Computed values

[HSE06] CoMnS2 in I-42d: calculated band-gap energy = 2.4 eV
[HSE06] Na2O in Fm-3m: magnetic moment per atom = 0.0 Bohr magnetons per atom
[r²SCANh] BaZn(SeO3)2 in P212121: calculated band-gap energy = 5.2 eV; vs observed: BaZn(SeO3)2 (phase not stated): optical gap = 3.8 eV (monoclinic)
[r²SCAN+U] K2MnVCl6 in Fm-3m: largest local moment = 4.47 μ_B, spontaneous magnetization = 0.37 T, energy gain of the FM state over the most stable alternative spin configuration = 1.8 meV per magnetic atom
[r2SCAN] monoclinic V2O2(CO3) in C2/c: largest local moment = 1.52 μ_B, spontaneous magnetization = 0.60 T, magnitude of the spin polarisation of the Fermi-level density of states = 100 %, energy gain of the FM state over the most stable alternative spin configuration = 2 meV per magnetic atom
[r2SCAN] monoclinic MgCr4VS8 in P2/m: cell volume per atom = 17 A^3/atom
[r²SCAN+rVV10] orthorhombic molybdenum trichloride (MoCl3) in Pmmn: cell volume per atom = 24 A^3/atom; vs observed: MoCl3 (C2/c): volume = 22.32 Å³/atom (diffraction)
[r2SCAN] orthorhombic W3OsB2 in Fmm2: G-modulus = 168.6 GPa, Young's modulus = 438 GPa
[r2SCAN] rhombohedral Sm2Mg3In in R-3m: cell volume per atom = 26 A^3/atom
[PBE] tetragonal Ta2RhB2 in P4/mnc: ρ_calc = 13.50 g/cc, E_hull (compound itself excluded from the hull) = 70 meV per atom, atomisation energy per atom = 7.57 eV atom⁻¹, total DOS at the Fermi energy = 0.54 per eV per atom
[PBE] orthorhombic RbNa2AuO2 in Pnnm: magnetic moment per atom = 0.0 Bohr magnetons per atom
[r2SCAN] CdGe2O5 in C2/c: ρ_calc = 6.20 g/cc, E_hull (compound itself excluded from the hull) = 5 meV per atom, atomisation energy per atom = 4.58 eV atom⁻¹
[r2SCAN] monoclinic Y2Au3Si in Cm: ρ_calc = 10.71 g/cc, E_hull (compound itself excluded from the hull) = 21 meV per atom, atomisation energy per atom = 4.76 eV atom⁻¹, total DOS at the Fermi energy = 0.34 per eV per atom
[r2SCAN] hexagonal BaNbS3 in P6_3/mmc: cell volume per atom = 24 A^3/atom
[r²SCAN+U] NaV4O10 in P21/c: ρ_calc = 4.01 g/cc, E_hull (compound itself excluded from the hull) = 28 meV per atom
[r2SCAN] tetragonal Na2PbHfF8 in I-4: cell volume per atom = 14 A^3/atom
[HSE06+D3] AgHgSI in Pmma: ΔH_f = -0.3 eV atom⁻¹
[r2SCAN] monoclinic GaAlS3 in Cc: ρ_calc = 2.92 g/cc, E_hull (compound itself excluded from the hull) = 9 meV per atom, atomisation energy per atom = 4.08 eV atom⁻¹
[r²SCAN+rVV10] Ba10Tb6O15I8 in P2/m: bulk modulus = 26 GPa
[PBE] BaFeON in P21: cell volume per atom = 18 A^3/atom
[r2SCAN] tetragonal La2Cr2As2O3 in I4/mmm: E_hull (compound itself excluded from the hull) = -1 meV per atom
[r²SCAN+D4] triclinic I6BrCl in P1: ρ_calc = 4.43 g/cc, E_hull (compound itself excluded from the hull) = 43 meV per atom
[HSE06] triclinic RbInGe2Te6 in P1: calculated band-gap energy = 1.6 eV
[r²SCAN+U+rVV10] monoclinic Rb3Fe2Br2Cl7 in Cm: ρ_calc = 3.38 g/cc, E_hull (compound itself excluded from the hull) = -22 meV per atom